Simulation summary

With DFT-LDA, we obtain for orthorhombic Cl3KNa2 (Immm, orthorhombic) (+1% strain applied along the [100] axis) a theoretical direct gap E_g,dir of 4.879 eV.

Calculations on monoclinic Ge3O8Sn5 (Cm, monoclinic) with HSE06@PBE (remark: doubtful: the cell's symmetry or starting geometry may have kept it from a lower structure) yield a theoretical direct gap E_g,dir of 2.483 eV.

When OSn (P4/nmm) is measured, the smallest direct gap is 2.5 eV. With HSE06@PBE, we obtain for orthorhombic OSn (Pmn21, orthorhombic) a theoretical direct gap E_g,dir of 2.774 eV.

With HSE06@PBE, we obtain for cubic FK3Te (Pm-3m, cubic) ((001) in-plane biaxial strain of -2.4%) a theoretical direct gap E_g,dir of 3.474 eV.

Calculations on monoclinic AuCu7O4 (C2/m, monoclinic) with PBE+D4 yield a theoretical direct gap E_g,dir of 0.281 eV.

Calculations on rhombohedral GeLi8O6 (R-3, rhombohedral) ((0001) in-plane biaxial strain of +1.6%) with DFT (PBE) yield a theoretical direct gap E_g,dir of 4.109 eV.

With r2SCAN meta-GGA, we obtain for trigonal GeSb2Sc2Te7 (P-3m1, trigonal) a theoretical direct gap E_g,dir of 0.460 eV.

With DFT (PBE), we obtain for a 2D form of InTe a theoretical direct gap E_g,dir of 1.383 eV.

Calculations on gamma-Ge3N4 with PBE+D3 yield a theoretical direct gap E_g,dir of 1.852 eV.

Measurements on unstrained GaN (wurtzite, P63mc) find a band gap of 3.4 eV (at Γ). With HSE06@PBE, we obtain for GaN ([0001], [11-20] shear strain component = +3.6%) a theoretical direct gap E_g,dir of 2.827 eV.

Calculations on a 2D form of MoS4W (in-plane strain: -0.5%, biaxial) with DFT (PBE) yield a theoretical direct gap E_g,dir of 1.763 eV.

In experiments on Ga2HgS4 (I-4), the smallest direct gap is 2.84 eV (thiogallate, 300 K, optical). Calculations on defect chalcopyrite Ga2HgS4 with r2SCAN+rVV10 yield a theoretical direct gap E_g,dir of 2.066 eV.

With HSE06@PBE, we obtain for RbP2BiSe6 (P21) a theoretical direct gap E_g,dir of 2.741 eV.

Experiment gives InSe (R3m) a smallest direct gap of 1.35 eV (rhombohedral). Calculations on gamma-InSe with HSE06 hybrid DFT yield a theoretical direct gap E_g,dir of 1.016 eV.

With HSE06 hybrid DFT, we obtain for tetragonal O2Sc2Se (I4/mmm, tetragonal) a theoretical direct gap E_g,dir of 3.059 eV.

Experimentally, PbSnO3 (Fd-3m) has a band gap of 2.8 eV (powder, UV-vis diffuse reflectance). With PBE+U, we obtain for cubic perovskite PbSnO3 (Pm-3m) a theoretical direct gap E_g,dir of 2.025 eV.